Simulation summary

- Hg2SeS in Cm: GGA-PBEsol ΔE<sub>f</sub> -0.2 eV atom⁻¹
- (100) tetraberyllium boride surface in No. 129, d<sub>slab</sub> = 5.0 Å: HSE workfunction 4.7 eV
- lead cadmium selenide (Pb<sub>2</sub>CdSe<sub>3</sub>) in No. 164, neutral Cd self-interstitial (Cd<sub>i</sub>), pure-element reservoirs, 24-atom supercell: r²SCAN energy of formation 2.2 eV
- Cu2HgSiS4 in Pmn21, C substituting for S (site 1 of 3), 1 in 16: HSE calculated max. energy gap near E<sub>F</sub> 0.917 eV, calculated HOMO-LUMO energy gap ΔE<sub>HL</sub> 0.574 eV
- ordered Ba<sub>0.5</sub>Sr<sub>0.25</sub>Ca<sub>0.25</sub> in No. 123, substitutional Y on the Sr site (Y<sub>Sr</sub>), 1 out of 8: rMS-RPBEl (remark: doubtful: it includes the strain energy of another functional's geometry) energy of substitution 0.7 eV
- Hf<sub>3</sub>Fe<sub>8</sub>Sn intermetallic in No. 8, substitutional Mn on the Fe site (Mn<sub>Fe</sub>) (site 2 of 4), 1 out of 24: r²SCAN DOS near E<sub>F</sub> (about ±0.4 eV) 0.559 states/eV per atom, spin polarization around the Fermi energy -6.68 %, net μ<sub>spin</sub> per cell 45.47 Bohr magnetons, maximum site-projected spin moment 2.355 Bohr magnetons
- scheelite-type barium molybdate, substitutional Gd on the Mo site (Gd<sub>Mo</sub>), 1 out of 4: HSE energy of substitution 5.2 eV
- (100) ordered Y<sub>2</sub>Si<sub>0.5</sub>Ge<sub>0.5</sub>S surface in No. 119, d<sub>slab</sub> = 8.5 Å: optB88-vdW workfunction 3.8 eV
- indium manganese fluoride (InMnF<sub>3</sub>) in No. 40, (100)-oriented surface, d<sub>slab</sub> = 4.1 Å: r²SCAN (remark: not the ground state) surface formation energy 0.3 J/m^2
- wurtzite CdTe in P63mc: HSE calculated max. energy gap near E<sub>F</sub> 1.608 eV, calculated HOMO-LUMO energy gap ΔE<sub>HL</sub> 1.608 eV [measured: CdTe (P63mc): band gap 1.47 eV (film, UV-Vis absorption)]
- hafnium silicide (Hf<sub>5</sub>Si<sub>4</sub>) in No. 92, substitutional Zr on the Hf site (Zr<sub>Hf</sub>) (6-fold site), 1 out of 20: r²SCAN+SOC DOS near E<sub>F</sub> (about ±0.4 eV) 0.485 states/eV per atom
- C4 Co1 Cs1 O4 in No. 82, substitutional Cl on the O site (Cl<sub>O</sub>), 1 out of 16: GGA-PBEsol net μ<sub>spin</sub> per cell 1 Bohr magnetons, maximum site-projected spin moment 0.340 Bohr magnetons
- Rb2SnBrCl5 in I4mm: PET-OMat-S+D3(BJ) (machine-learned potential) ΔE<sub>f</sub> -1.8 eV atom⁻¹
- zirconium niobium silicide (Zr<sub>2</sub>NbSi<sub>2</sub>) in No. 127: GGA-PBEsol DOS near E<sub>F</sub> (about ±0.4 eV) 0.485 states/eV per atom, G<sub>Hill</sub> 111.2 GPa, Hill Young's modulus E<sub>H</sub> 271.6 GPa, C<sub>11</sub> 321.7 GPa, C<sub>12</sub> 88.79 GPa, C<sub>13</sub> 102.5 GPa
- V<sub>2</sub>MoMn intermetallic in No. 216, (110)-oriented surface, d<sub>slab</sub> = 10.4 Å: N12 DOS near E<sub>F</sub> (about ±0.2 eV) 1.063 states/eV per atom
- Fe2Si in P-3m1, Pb substituting for Si, 1 in 12: PET-OMat-S (machine-learned potential) energy of substitution 4.4 eV
- chalcopyrite zinc tin arsenide, substitutional W on the Zn site (W<sub>Zn</sub>), 1 out of 8: MACE-MPA-0+D3(BJ) (machine-learned potential) energy of substitution 2.8 eV
- PdZnIn<sub>4</sub> intermetallic in No. 123, substitutional Tl on the In site (Tl<sub>In</sub>), 1 out of 16: HSE (remark: doubtful: it includes the strain energy of another functional's geometry) energy of substitution 0.4 eV
- (11-20) Bi1 P1 Sc2 surface in No. 194, d<sub>slab</sub> = 9.4 Å: HSEsol+SOC (remark: doubtful: this k-mesh is coarse for a metal) workfunction 4.1 eV
- hafnium selenide (Hf<sub>3</sub>Se) in No. 63, (110)-oriented surface, d<sub>slab</sub> = 10.1 Å: N12 (remark: doubtful: it includes the strain energy of another functional's geometry) surface formation energy 1.9 J/m^2
- Cs1 H1 O7 S2 in No. 2: SevenNet-0+D3(BJ) (machine-learned potential) volume 16 Å³ per atom
- Sc4Zr2Al2SiC in I4/mmm: PET-OMAD-S (machine-learned potential) G<sub>Hill</sub> 52.24 GPa, Hill Young's modulus E<sub>H</sub> 130.6 GPa, highest zone-center phonon frequency of the computed cell 587.0 cm^-1, formation energy referenced to the P4/mmm phases of Sc<sub>2</sub>ZrAlC and Sc<sub>2</sub>ZrAlSi -17.20 meV/atom, Voigt-Reuss-Hill Poisson ratio ν<sub>VRH</sub> 0.250, polycrystalline longitudinal elastic wave velocity v<sub>l</sub> 6.500 km/s
- NbRh intermetallic in No. 51, substitutional Ag on the Rh site (Ag<sub>Rh</sub>) (site 1 of 2), 1 out of 12: r²SCAN energy of substitution 1.8 eV
- ordered In<sub>0.625</sub>Ga<sub>0.375</sub>Se<sub>0.5</sub>S<sub>0.5</sub> in No. 1, neutral vacant Se site (Va<sub>Se</sub>) (site 4 of 4), pure-element reservoirs, 32-atom supercell: LDA (remark: doubtful: it includes the strain energy of another functional's geometry) energy of formation 2.1 eV
- As1 B1 O5 Pb1 in No. 144, neutral vacant O site (Va<sub>O</sub>) (site 3 of 5), 24-atom supercell: LMBJ calculated max. energy gap near E<sub>F</sub> 5.087 eV, calculated HOMO-LUMO energy gap ΔE<sub>HL</sub> 5.087 eV
- PtNi<sub>2</sub>Cu<sub>3</sub> intermetallic in No. 166, (0001)-oriented surface, d<sub>slab</sub> = 6.3 Å: MACE-MPA-0 (machine-learned potential) surface formation energy 1.2 J/m^2
- La<sub>2</sub>PtPd<sub>3</sub>Al<sub>4</sub> intermetallic in No. 115, substitutional Ga on the Al site (Ga<sub>Al</sub>) (site 2 of 3), 1 out of 16: HISS DOS near E<sub>F</sub> (about ±0.4 eV) 0.578 states/eV per atom
- Zr5C2N3 in I4/mmm: MACE-MPA-0 (machine-learned potential) frequency of the lowest Γ-point optical mode (negative values denote imaginary frequencies) 111.0 cm^-1
- nickel antimonide (Ni<sub>3</sub>Sb) in No. 139, (100)-oriented surface, d<sub>slab</sub> = 5.5 Å: PET-OMat-S (machine-learned potential) surface formation energy 1.6 J/m^2
- Ca<sub>6</sub>Mg<sub>5</sub>Al intermetallic in No. 71, (100)-oriented surface, d<sub>slab</sub> = 8.2 Å: GGA-PBEsol DOS near E<sub>F</sub> (about ±0.2 eV) 0.865 states/eV per atom
- gold bismuth telluride (AuBi<sub>2</sub>Te) in No. 166, (11-20)-oriented surface, d<sub>slab</sub> = 8.3 Å: SOGGA surface formation energy 0.6 J/m^2
- I1 Np1 O1 in No. 129, ultrathin sheet, 2-layer: rVV10 cleaving energy 0.4 J/m^2